Simulation summary

According to PBE, cubic AlAg$_{2}$NaF$_{6}$ [Fm-3m] has a density of 4.78 g/cm^3, an energy relative to the most stable decomposition products of 13 meV/atom and an atomization energy per atom of 4.00 eV atom⁻¹. At the r2SCAN level, hexagonal TiIr$_{2}$Si [P6$_{3}$/mmc] shows a density of 12.83 g/cm^3, an atomization energy per atom of 6.73 eV atom⁻¹ and a total DOS at the Fermi energy of 0.69 per eV per atom. According to r2SCAN, chalcopyrite CuBSe$_{2}$ [I-42d] has a heat of formation of -0.19 eV atom⁻¹. According to a Pourbaix diagram (r2SCAN+rVV10, with tabulated energies of ions and oxides), tetragonal SnHgTl$_{2}$Se$_{4}$ [I-42m] has a maximum fraction of atoms other than O and H dissolved or released as gas at pH 7 between −0.7 and 0.7 V of 75 %, a volume ratio of oxygen-containing solid products to the parent phase at its least stable potential between −0.7 and 0.7 V at pH 7 of 0.0 and a max. ΔG$_{pbx}$ (pH 7, −0.7 to 0.7 V) of 0.61 eV atom⁻¹. According to r2SCAN, Bi3Sb [Pmc21] has a volume per atom of 35.8 Å3/atom. At the PBE level, tetragonal IrHfLa [P4/nmm] shows a density of 11.38 g/cm^3, an atomization energy per atom of 6.69 eV atom⁻¹ and a total DOS at the Fermi energy of 1.21 per eV per atom. At the r2SCAN+rVV10 level, TiSnF8 [P-1] shows a calculated minimum vertical gap between the valence and conduction bands of 4.79 eV. At the DD-r2SCANH with spin-orbit coupling level, monoclinic Sn$_{2}$MgO$_{5}$ [Cm] shows an E$_{g}$^dir − E$_{g}$ (DD-r2SCANH) of 0.20 eV. At the r2SCAN+U level, trigonal PdNiCs$_{2}$Cl$_{6}$ [P-3m1] shows a heat of formation of -1.45 eV atom⁻¹. According to r2SCAN+U, orthorhombic FeLa$_{2}$O$_{5}$ [Cmc2$_{1}$] has a density of 6.78 g/cm^3, an energy relative to the most stable decomposition products of 84 meV/atom and a total DOS at the Fermi energy of 0.14 per eV per atom. At the r2SCAN level, orthorhombic Ga$_{2}$InLa$_{2}$ [Immm] shows a volume per atom of 26.3 Å3/atom. At the HSE06 level, monoclinic MoKF$_{4}$ [C2/c] shows a maximum local magnetic moment of 1.67 μB, a spontaneous magnetization of 0.00 T and an energy gain of the FM state over the most stable alternative spin configuration of -18 meV per magnetic atom. At the r2SCAN level, tetragonal Co$_{5}$Fe$_{2}$Ti [I4/mmm] shows a maximum local magnetic moment of 3.04 μB, a spontaneous magnetization of 1.69 T, a spin polarization ratio at the Fermi energy (absolute value) of 74 % and an energy gain of the FM state over the most stable alternative spin configuration of 133.2 meV per magnetic atom. According to PBE, L21 InCu$_{2}$Lu has a heat of formation of -0.30 eV atom⁻¹. At the r2SCAN+rVV10 level, orthorhombic TiLa$_{2}$SeS$_{4}$ [Pmc2$_{1}$] shows a volume per atom of 22.1 Å3/atom. According to rev-vdW-DF2, tetragonal MgNaSb [P4/nmm] has a heat of formation of -0.54 eV atom⁻¹.